TbScO3 in Pnma | DFT (r2SCAN) | heat of formation -3.87 eV per atom
cubic MoRe in Pm-3m, No. 221 | DFT (PBEsol) | logarithmic average phonon frequency ω_log 12.8 meV | London penetration depth λL in the clean limit 34 nm | intrinsic coherence length ξ0 17 nm | Fermi-surface variation of the superconducting energy gap Δ 31 % | λ⟨ω²⟩ 377 meV²
rhombohedral Sc2NH in R-3m, No. 166 | DFT (PBE) | volumetric mass density 3.70 g/cm^3 | formation energy ΔEcp relative to the most competing phases 64 meV atom⁻¹ | cohesion energy 5.09 eV per atom | N(EF) 0.63 per eV per atom
β-BiI in C2/m | rev-vdW-DF2 | volumetric mass density 6.88 g/cm^3 | formation energy ΔEcp relative to the most competing phases 16 meV atom⁻¹
hexagonal Ca6La6O3(BO3)7F3 in P-6, No. 174 | DFT (r2SCAN) | heat of formation -3.37 eV per atom
hexagonal RaPdAs in P63/mmc, No. 194 | DFT (r2SCAN) | volumetric mass density 8.15 g/cm^3 | formation energy ΔEcp relative to the most competing phases 10 meV atom⁻¹ | cohesion energy 3.76 eV per atom | N(EF) 0.61 per eV per atom
trigonal LiTaMoO6 in P31c, No. 159 | DFT-LDA | calculated min. direct gap 2.33 eV
BaZnPF in P4/nmm | hybrid DFT (HSE06) | calculated bandgap 1.24 eV
SnO in P213 | optB86b-vdW | total magnetic moment per atom 0.00 μ_B/atom
monoclinic Na2NbSbO6 in P21/c, No. 14 | hybrid DFT (HSE06) | calculated bandgap 4.33 eV
trigonal Ra2SrI6 in P-3m1, No. 164 | r2SCAN+rVV10 | static k value 8.0
trigonal LiIrSe2 in P-3m1, No. 164 | DFT (r2SCAN) | mean atomic volume 18.1 Å³/atom
orthorhombic ThPo2 in Pnma, No. 62 | HSE06 with spin-orbit coupling | HSE06+SOC band gap 0.00 eV | signed inversion gap at the HSE06 level (positive if normal, negative if inverted) 0.58 eV | topologically nontrivial band gap calculated with HSE06 0.00 eV
monoclinic Cs2KBiBr6 in P21/c, No. 14 | hybrid DFT (HSE06) | calculated min. direct gap 4.36 eV | calculated Eg (with SOC) 3.32 eV
tetragonal Y2ZnH2 in I4/mmm, No. 139 | DFT (PBEsol) | heat of formation -0.62 eV per atom
hexagonal PbICl in P-62m, No. 189 | r2SCAN+rVV10 | wavenumber of the softest optical phonon -12 cm-1 | frequency of the highest optical mode at the Γ point (LO–TO splitting included) 194 cm-1
inverse perovskite LiSrF3 | hybrid DFT (HSE06) | calculated min. direct gap 9.55 eV
tetragonal YOI in P4/nmm, No. 129 | DD-r2SCANH with spin-orbit coupling | bandgap difference (lowest direct − fundamental, DD-r2SCANH) 0.22 eV
ZnCN2 in I-4m2 | DFT (r2SCAN) | mean atomic volume 13.0 Å³/atom [experiment: ZnCN2 (I-42d): volume 13.16 Å³/atom (293 K, diffraction)]
rhombohedral InSnBr3 in R-3, No. 148 | optB86b-vdW | heat of formation -0.72 eV per atom
HgIn2Se2 in P-6m2 | r2SCAN+rVV10 with independent particles and HSE06's gap, at long wavelengths | IPA birefringence Δn(0) in the static limit 0.273 | n(0) (IPA) 2.78
orthorhombic Li3CrO4 in Pmn21, No. 31 | hybrid DFT (HSE06) | calculated min. direct gap 2.41 eV | volumetric mass density 2.72 g/cm^3
monoclinic ordered GeSe0.75S0.25 in Pm, No. 6 | r2SCAN+rVV10 | averaged effective mass of the heavier carrier type (electron or hole) 1.06 m0
triclinic NbS2F2 in P-1, No. 2, temperature: 300 | r2SCAN+D4 | κ_lat along the highest-conductivity axis (T = 300 K, r2SCAN+rVV10) 23.2 W/m-K | maximum-to-minimum directional phonon thermal conductivity ratio at room temperature from vdW-corrected r²SCAN 12.1 | isotropic average of the lattice thermal conductivity tensor at room temperature without isotopic disorder (phonon Boltzmann equation, r2SCAN meta-GGA) 13.40 W/m-K | average frequency-normalised phonon broadening at room temperature from r2SCAN including dispersion interactions 1.2 % | Γ_4ph/Γ_total of heat-carrying phonons at room temperature (r2SCAN, BTE) 5 % | phonon mean free path at which the normalized cumulative κL reaches 0.5 (BTE with r2SCAN, T = 300 K) 76.1 nm